DFT results

| Compound | Symmetry | Case | Theory | Remark | Result | measured |
|---|---|---|---|---|---|---|
| TlCuZrS3 | No. 63 | - | a calculation of effective masses (r²SCAN on HSE06's structure, without spin-orbit coupling) | - | average effective mass of holes 0.75 m_0; electron DOS mass 1.15 m_0; m*e along the lightest axis 0.34 m_0; largest principal value of the conduction-band effective mass tensor 3.32 m_0; interband spacing to the next-higher band at the electron band edge 0.23 eV; density of states effective mass of holes mdh 1.83 m_0 | - |
| sulvanite-type Cu3TaS4 | P-43m | - | HSE06 | - | theoretical lowest direct bandgap 3.44 eV; theoretical E_gap with SO coupling 2.89 eV | band gap = 2.75 eV (powder, optical measurement) |
| Tc6CoGe | Pmm2 | - | a learned potential, which relaxed it where DFT didn't | - | V (MLIP-relaxed) 13.63 Å^3/atom; ML-potential formation energy at its own relaxed geometry -0.034 eV atom⁻¹; energy above the hull after geometry optimization with a machine-learning force field alone 35 meV/atom | - |
| LiPt2Al | I4/mmm | - | r²SCAN | - | ρ 13.20 g/cm³; cohesive energy (E_coh) 5.15 eV atom⁻¹; density of states at the Fermi level 0.167 per eV per atom | - |
| Sc3Ru2Ge3 | No. 63 | - | PBEsol, from the Fermi surface | - | average Drude plasma frequency 2.12 eV | - |
| rhombohedral sodium niobate | No. 161 | - | evGW0 | - | theoretical bandgap energy 4.88 eV | NaNbO3 (Pbcm): band gap = 3.26 eV |
| LiHfSe2 | No. 164 | - | r²SCAN+rVV10 | - | formation energy from the elements -1.48 eV atom⁻¹ | - |
| Nb5Ga3 | I4/mcm | - | r²SCAN, from the optical spectrum | - | ωp,intra 2.79 eV | - |
| NaCaZn2Ge2 | No. 164 | - | r²SCAN | - | cell volume per atom 20.4 Å^3/atom | - |
| MgZrN2 | No. 166 | - | r²SCAN | without LO-TO splitting | maximum zone-center phonon frequency (no LO-TO splitting) 642 cm-1 | - |
| Cs2PoSe2 | No. 71 | - | HSE06 | - | theoretical lowest direct bandgap 1.15 eV; theoretical E_gap with SO coupling 1.40 eV | - |
| RbBe2F5 | No. 5 | - | r²SCAN | - | static dielectric constant ε0 4.5 | - |
| InIBr2Cl2 | C2/m | - | rev-vdW-DF2 | - | net magnetic moment μ 0.00 μB/atom | - |
| Li2AgSb | No. 216 | - | HSE06 | - | theoretical lowest direct bandgap 0.84 eV; ρ 5.59 g/cm³; energy above the convex hull of competing phases -37 meV/atom | - |
| Li3CuTiSe4 | No. 111 | temperature: 600, doping: 21 | r²SCAN | - | conductivity effective mass m*c at 600 K for an electron concentration of 10²¹ cm⁻³ 2.29 m_0; n-type Fermi surface complexity factor Nv*K* (10²¹ cm⁻³, 600 K) 1.0; best-axis power factor S²σ at optimal electron doping at 600 K for a relaxation time of 10 fs 22.7 μW/(cm K²); conductivity effective mass m*c at 600 K for a hole concentration of 10²¹ cm⁻³ 2.33 m_0; hole complexity factor at 600 K and p = 10²¹ cm⁻³ 1.2; best-axis power factor S²σ at optimal hole doping at 600 K for a relaxation time of 10 fs 30.9 μW/(cm K²) | - |
| LiMgBN2 | No. 119 | - | vdW-DF3-opt2 | - | cell volume per atom 12.7 Å^3/atom | - |
| Tl3(TeO3)F | No. 146 | - | r²SCAN+rVV10 | - | cell volume per atom 20.6 Å^3/atom | - |
| PbHgSeS | No. 156 | - | HSE06+D3 | - | theoretical lowest direct bandgap 1.55 eV; ρ 7.92 g/cm³ | - |
| silver cyanate (AgOCN) | No. 11 | - | r²SCAN+rVV10 | - | static dielectric constant ε0 7.0 | - |
| B3As2PO12 | No. 5 | - | r²SCAN | - | formation energy from the elements -2.01 eV atom⁻¹ | - |
| Zr6RuTe2 | No. 189 | - | r²SCAN+rVV10 | - | hyperbolic window width ΔE 0.00 eV; chroma C* 3; color coordinate L* 79; red–green coordinate a* 0.00; b* 3; lowest principal plasma energy 2.17 eV | - |
| InGeTe3 | No. 148 | - | r²SCAN+rVV10 | - | ρ 5.95 g/cm³; energy above the convex hull of competing phases -39 meV/atom; cohesive energy (E_coh) 3.11 eV atom⁻¹ | - |
| CsKLiGaF6 | No. 129 | - | r²SCAN | - | ρ 4.17 g/cm³; energy above the convex hull of competing phases 19 meV/atom; cohesive energy (E_coh) 4.21 eV atom⁻¹ | - |
| B2 YbIr | - | - | r²SCAN | the magnetic order is undecided | maximum atomic magnetic moment μ_max 0.63 μB; net magnetization 0.20 T; Fermi-level spin polarization magnitude 78 %; energy of the lowest non-ferromagnetic order relative to the ferromagnetic state 3 meV per magnetic atom | - |